DFT results

Within GW (G0W0 from r2SCAN), Sc2ZnSnO6 in R3 (uniaxially strained by +1% along [0001]) is found to have a computed smallest direct gap of 5.113 eV. HfPtSSe3 in Pm was studied in HSE12s, where its computed smallest direct gap equals 1.258 eV. Li2TeIBr5 in Cm (uniaxially strained by -1% along [100]) was studied in HSE06+D3, where its computed smallest direct gap equals 2.847 eV, its energy relative to the unstrained cell equals 0.305 meV/atom and its uniaxial stress, positive in tension equals -0.320 GPa. Within hybrid DFT (HSE06), alpha-B (uniaxially strained by +1.5% along [11-20]) is found to have a computed smallest direct gap of 2.639 eV. When B (amorphous) is measured, the smallest direct gap is 2.08 eV (298 K, onset of direct absorption, tentative assignment, 0.37 um film, optical absorption). Within PBE0, ZnAl2GeN4 in I-42m is found to have a computed smallest direct gap of 4.935 eV. AlBN2 in R3m (uniaxially strained by +1.5% along [0001]) was studied in hybrid DFT (HSE06), where its computed smallest direct gap equals 5.134 eV. ZnAl4As4S in R3m was studied in DFT-PBEsol, where its computed smallest direct gap equals 1.302 eV. Ga4AlBP6 in P3m1 was studied in hybrid DFT (HSE06), where its computed smallest direct gap equals 1.504 eV. Within HSE06+D3(BJ), monoclinic InSe in C2/m (+2.25% shear strain between [010] and [100]) is found to have a computed smallest direct gap of 1.716 eV, an energy relative to the unstrained cell of 0.999 meV/atom and a shear stress of 0.612 GPa. As measured, unstrained InSe (rhombohedral, R3m) has a smallest direct gap of 1.35 eV. Ga2AlP2Sb in I-4m2 (at 1.5 gigapascals) was studied in DFT-PBEsol, where its computed smallest direct gap equals 0.496 eV. BaTiNb2O8 in P-3m1 (uniaxially strained by -1.5% along [11-20]) was studied in hybrid DFT (HSE06), where its computed smallest direct gap equals 4.526 eV. Within HSE06+D3(BJ), gamma′-GaSe in R-3m is found to have a computed smallest direct gap of 1.728 eV. Experiment gives GaSe (ε, P-6m2) a smallest direct gap of 2.13 eV (single crystal, 4.2 K, magneto-optical absorption). BaMg2O3 in Immm (+1.6% (100) biaxial strain, out-of-plane dimension fixed) was studied in rSCAN, where its computed smallest direct gap equals 3.869 eV. AgAlS2 in Pna2_1 (at 4 gigapascals) was studied in hybrid DFT (HSE06), where its computed smallest direct gap equals 3.421 eV. Measurements on AgAlS2 (I-42d) at ambient pressure find a band gap of 3.13 eV (single crystal, room-temperature gap). Within GFN1-xTB (tight binding), ordered Si0.3Ge0.7 in R3m (+2% (0001) biaxial strain, out-of-plane dimension fixed) (remark: doubtful: the gap is so narrow that the bands may be crossed or inverted) is found to have a computed smallest direct gap of 0.073 eV. Within hybrid DFT (HSE06), B5N3PAs in Imm2 (sheared by +2.25% between the [001] and [100] axes) is found to have a computed smallest direct gap of 1.198 eV, an energy relative to the unstrained cell of 3.375 meV/atom and a shear stress of 5.848 GPa.